Simulation summary

Formula & Symmetry & Case & Method & Remark & Result & experimental value \\
\hline
PbO & No. 225 & - & PET-OMat-S (machine-learned potential) & - & shear modulus (Hill average) 35.63 GPa; Young's modulus (Hill average) 94.35 GPa; elastic constant C11 155.7 GPa; elastic constant C12 56.07 GPa; elastic constant C44 28.39 GPa; Poisson's ratio (Hill average) 0.324 & - \\
AlSb & No. 205 & - & WC & - & volume 27 Å³ per atom & AlSb (F-43m): volume 28.86 Å³/atom (diffraction) \\
RaN2 & No. 15 & -0.75% (010) biaxial strain & hybrid DFT (HSE06) & - & theoretical band gap 0.0 eV & - \\
ordered ScZr0.5Ti0.5Co2 & No. 123 & +3.6% biaxial (100) strain at constant perpendicular cell length & DFT-PBEsol & - & net magnetic moment 0.3 μB per atom & - \\
ordered InSbS1.5Te1.5 & No. 10 & - & rev-vdW-DF2 & - & volume 27 Å³ per atom & - \\
RhPbRbF6 & No. 216 & 6 GPa & OFR2 & doubtful & hole mass (harmonic mean over directions) 4.505 m_e & - \\
Ni2Mn3Cr & No. 38 & +2.4% (001) biaxial strain & DFT (r2SCAN) & doubtful: two programs disagree under PBEsol & extinction coefficient at 589 nm 5.527; extinction coefficient at 193 nm 2.098 & - \\
BaVMnP2 & I-4m2 & - & DFT (r2SCAN) & doubtful & volume 21 Å³ per atom & - \\
SiSe2 & No. 164 & - & HSE06+D3(BJ) & doubtful: it includes the strain energy of another functional's geometry & formation energy -0.4 eV per atom & SiSe2 (phase not stated): formation enthalpy -177.6 kJ/mol (single crystal, 298.15 K, fluorine combustion calorimetry) \\
PtCo2CuAl4 & R-3m & - & LAK & - & theoretical band gap 0.0 eV & - \\
YCuSTe & P21/c & +1.5% shear strain between [010] and [100] & hybrid DFT (HSE06) & - & mean electron effective mass 0.50 electron masses & - \\
Mg2HfZrRh2Ga2 & P-4m2 & - & optB88-vdW & - & density of states within about 0.2 eV of the Fermi level 0.567 states/eV per atom & - \\
C9H7N5 & No. 2 & - & r2SCAN+D3(BJ) & - & theoretical band gap 3.9 eV & - \\
Al4Ag2Ti & No. 166 & - & MACE-MPA-0 (machine-learned potential) & - & volume 17 Å³ per atom & - \\
Pd2Ni2Ba2Sb3 & No. 119 & - & vdW-DF2 & - & volume 28 Å³ per atom & - \\
InPd6Gd2 & No. 164 & - & SevenNet-0 (machine-learned potential) & - & volume 20 Å³ per atom & - \\
ordered Ga0.5Al0.5P0.5As0.5 & No. 25 & +1.5% (100) biaxial strain & DD-RSH-CAM & - & theoretical smallest direct gap 2.062 eV & - \\
HfO2 & Pbcn & +1.5% uniaxial strain along [001] & DFT (LDA) & - & mean electron effective mass 0.93 electron masses & - \\
Ni2IrV2Si4 & No. 156 & - & SCAN & - & net magnetic moment 0.2 μB per atom & - \\
HoGa2 & Fd-3m & - & DFT-PBEsol & - & density 9.005 g/cm³; mean distance to the nearest neighbour 2.863 Å; lattice constant a 7.658 Å; mean distance from the Ga site to its 6 nearest neighbours 2.707 Å & - \\
NiGeF4 & No. 15 & 3 GPa & DFT-PBEsol & - & volume 12 Å³ per atom & - \\
Al7P6Sb & No. 8 & -0.75% uniaxial deformation along [010] & DFT (r2SCAN) & doubtful & mean electron effective mass 0.32 electron masses & - \\
Ni5Ir & No. 189 & 8 GPa & DFT-PBEsol & - & density of states within about 0.2 eV of the Fermi level 1.590 states/eV per atom; spin polarisation near the Fermi level -49.43 %; largest spin moment on one atom 0.700 μB & - \\
ordered In0.4Ga0.4Al0.2Sb & No. 21 & - & DFT (r2SCAN) & - & mean electron effective mass 0.03 electron masses & - \\